According to PBEsol, Co3Hf2Mn in No. 166 has a net magnetic moment μ of 0.4 μB per atom.
At the HSE06 level, SnGe5Si8 in Imm2 shows a calculated widest band gap in the vicinity of the Fermi level of 0.640 eV and a calculated highest occupied to lowest unoccupied eigenvalue gap of 0.640 eV.
At the PBEsol level, Ni_Ir in Ir2MnV in No. 123 (1 in 16) (remark: doubtful) shows a D(E) averaged from about 0.4 eV below to about 0.4 eV above EF of 0.830 states/eV per atom, a spin polarization ratio near the Fermi energy of -22.61 %, a net μ_spin per cell of 11.85 μ_B and a largest atomic spin magnetic moment of 2.063 μ_B.
According to r2SCAN-L, V_Pd^{×} in Pd2Ta3 in No. 139 (25-atom cell) has a D(E) averaged from about 0.4 eV below to about 0.4 eV above EF of 0.771 states/eV per atom.
According to HSE06, Mg substituting for Bi in AuBiOS in Cmme (1 in 8) has a D(E) averaged from about 0.4 eV below to about 0.4 eV above EF of 0.103 states/eV per atom.
At the r2SCAN+D3(BJ) level, a sheet of 1T-TaS2 in P-3m1 (5 layers) shows an electron work function of 5.1 eV. Measurements on TaS2 (P-3m1) find a work function of 5.2 eV.
According to PET-MAD-S 1.6 (machine-learned potential), H_i^{×} in L10 IrTa (32-atom cell, Ta-rich) has an energy of formation of 0.2 eV.
According to PBEsol, V_Mg^{×} (site 2 of 2) in Ga2Mg3N8Si3 in No. 81 (32-atom cell) has a net μ_spin per cell of 2 μ_B and a largest atomic spin magnetic moment of 0.336 μ_B.
According to PBEsol, Cu_Si in CsCl-type CoSi (1 in 16) has a substitutional energy of -0.1 eV.
At the HSE06 level, Al5NiPt2Ru2 in No. 123 (remark: doubtful: it includes the strain energy of another functional's geometry) shows an enthalpy of formation of -1.0 eV per atom.
According to PBEsol, wurtzite-stannite Cu2MgS4Si has a hole eff. mass (directional harmonic avg.) of 0.745 m_0.
According to PBEsol, a thin (10-10)-oriented layer of InLa3Ru (about 13 Å thick (on the ordered crystal's own axes), with Y for the outermost La) has a D(E) averaged from about 0.2 eV below to about 0.2 eV above EF of 0.867 states/eV per atom.